Computed values

- rock-salt MnO in Fm-3m: LAK (remark: without LO-TO splitting) maximum zone-center phonon frequency (no LO-TO splitting) 232 cm-1; vs lab value: highest zone-centre phonon 292 cm⁻¹ (antiferromagnetic, rhombohedrally distorted rocksalt, single crystal, 5 K, far-infrared reflectivity)
- Ti3GeC2 in P6_3/mmc, #194: revPBE+D3 atomic volume 11.8 Å³ per atom
- TlInP2Se6 in P-1, #2: r2SCAN+D3 (remark: D3 may have made this false) theoretical Eg 1.80 eV
- SrIn2As2 in P6_3/mmc, #194: DFT-HSE06 theoretical direct gap Eg^dir 0.19 eV
- C14 NbMn2: optB88-vdW atomic volume 13.1 Å³ per atom
- rock-salt RbBr in Fm-3m: revPBE cell length a 7.216 Å; vs lab value: a = 6.88 Å (rock salt)
- KEuPSe4 in P2_1/m, #11: revPBE formation energy -0.96 eV/atom
- RbCu2VS4 in Ama2, #40, single point on the r2SCAN geometry: CAM-B3LYP theoretical direct gap Eg^dir 5.03 eV; vs lab value: band gap 1.45 eV (optical measurement)
- rock-salt CeN: RPBE cell length a 5.092 Å; vs lab value: a = 5.02 Å (NaCl type)
- L10 FePt in P4/mmm: B3LYP atomic volume 14.7 Å³ per atom; vs lab value: volume 13.80 Å³/atom (diffraction)
- schreibersite (Fe3P): DFT-r2SCAN magnetic moment 1.74 Bohr magnetons per atom; vs lab value: saturation moment per atom 1.35 μB
- Ba2TbNbO6 in I4/m, #87: PBE0 atomic volume 15.1 Å³ per atom; vs lab value: volume 15.19 Å³/atom (diffraction)
- Y5Pb3 in P63/mcm: r2SCANh atomic volume 29.3 Å³ per atom
- α-AgGaO2 in R-3m: r2SCAN0 formation energy -1.44 eV/atom
- D03 Fe3Si: rVV10 bulk modulus B0 203 GPa
- LuNiC2 in Amm2, #38: DFT-r2SCAN atomic volume 11.4 Å³ per atom
- PbCl2-type ThS2 in Pnma: MS2 cell length a 7.242 Å, b-axis lattice constant 4.266 Å, c-axis length 8.614 Å; vs lab value: a = 7.267, b = 4.273, c = 8.615 Å (diffraction, on the paper's own axes)
- BiTeI in P3m1, on the r2SCAN+rVV10 structure: PBE0 theoretical direct gap Eg^dir 2.29 eV; vs lab value: BiTeI (P-3m1): band gap 0.38 eV
- chrysoberyl (BeAl2O4): SCAN elastic stiffness c33 542 GPa, elastic stiffness c44 152 GPa, elastic stiffness c66 148 GPa
- cubic SrGeO3: revPBE+D3 atomic volume 11.2 Å³ per atom; vs lab value: SrGeO3 (C2/c): volume 15.91 Å³/atom (293 K, diffraction)
- NaClO3 in P2_13, #198: PET-OMAD, Reuss's bound at 300 K, on a structure that the potential relaxed and DFT didn't bulk modulus B0 20 GPa; vs lab value: bulk modulus 25.9 GPa (single crystal, 298 K, from single-crystal elastic constants)
- orthorhombic SrHfO3 in Pnma, #62: revPBE atomic volume 14.2 Å³ per atom
- α-La2S3: AM05 cell length a 7.507 Å, b-axis lattice constant 4.122 Å, c-axis length 15.673 Å; vs lab value: a = 7.66, b = 4.22, c = 15.95 Å (diffraction, on the paper's own axes)
- TiOCl in Pmmn: SCAN theoretical direct gap Eg^dir 0.48 eV; vs lab value: band gap 1.8 eV (bulk)